Simulation summary

crystal; symmetry; case; functional; remark; result; lab value
LiVPtZn; F-43m; on the lattice of LiNbPtZn; HSE06 hybrid DFT; doubtful: a missing or small moment may come from starting with too little spin, or none; "theoretical minimum direct band gap 0.748 eV; isotropic shear modulus μ (Hill approximation) 52.88 GPa; E_Hill 134.9 GPa; stiffness matrix element C11 141.8 GPa; stiffness matrix element C12 79.28 GPa; stiffness matrix element C44 75.19 GPa"; -
CdLi2S2SiTe2; #5; -; HSE06 hybrid DFT; -; theoretical minimum direct band gap 2.735 eV; -
C8H9NOS; #2; under 4.5 GPa; r2SCAN+rVV10; -; theoretical minimum direct band gap 3.592 eV; -
B1 yttrium(III) nitride; -; under uniaxial strain of +1% in the [001] direction; HSE06 hybrid DFT; -; "theoretical minimum direct band gap 1.533 eV; E_strain 1.293 meV atom⁻¹; axial stress under uniaxial loading (tensile positive) 2.797 GPa"; unstrained YN (Fm-3m): smallest direct gap = 1.45 eV (powder, optical absorption edge)
Hf4Se5S3; Pm; Pm order with 46% unlike pairs; HSE06+D3; -; "theoretical minimum direct band gap 1.258 eV; E_rel (reference: Pm ordering, 54% unlike pairs) -1.232 meV atom⁻¹"; -
zinc fluorotitanate; #225; under 4 GPa; AM05; -; theoretical minimum direct band gap 4.673 eV; -
rock-salt ZnO; Fm-3m; -1.5% uniaxial strain along [001]; sX-LDA; -; theoretical minimum direct band gap 3.804 eV; unstrained ZnO (P63mc): band gap = 3.37 eV (300 K)
cubic antiperovskite Ca3OSn; -; biaxially strained by +0.75% in the (110) plane; QSGW; -; theoretical minimum direct band gap 0.786 eV; -